formula; space group; case; theory; ΔHf [eV atom⁻¹]; measured
CaCr2O4; Pmma, No. 51; -; hybrid DFT (HSE06); -2.60; CaCr2O4 (Pnma): formation enthalpy = -1830 kJ/mol (298 K, thermochemical tables)
HfSe; P63/mmc, No. 194; -; r2SCAN+rVV10; -1.07; -
CaTi2O5; Pnma, No. 62; spin polarisation off; DFT (r2SCAN); -3.35; -
Cu3In3Ga2P2S6; P-42c; -; r2SCAN+rVV10; -0.59; -
Ag2HfSiO5; P212121, No. 19; -; DFT (r2SCAN); -2.31; -
SiSeF8; P212121, No. 19; -; r2SCAN+rVV10; -2.60; -
InSnSiN3; P63, No. 173; -; r2SCAN+rVV10; -0.48; -
Rb2PaNbS6; Fm-3m, No. 225; -; HSEsol; -1.39; -
NiGe3; P-3m1; -; DFT (r2SCAN); -0.07; -
SrFe12O19; P63/mmc; -; r2SCAN+U; -1.80; -
Ti3MnFe4Co4Si4; Fm-3m, No. 225; -; DFT (r2SCAN); -0.50; -
Li8Mn3Ge4O15; Cm, No. 8; -; hybrid DFT (HSE06); -2.00; -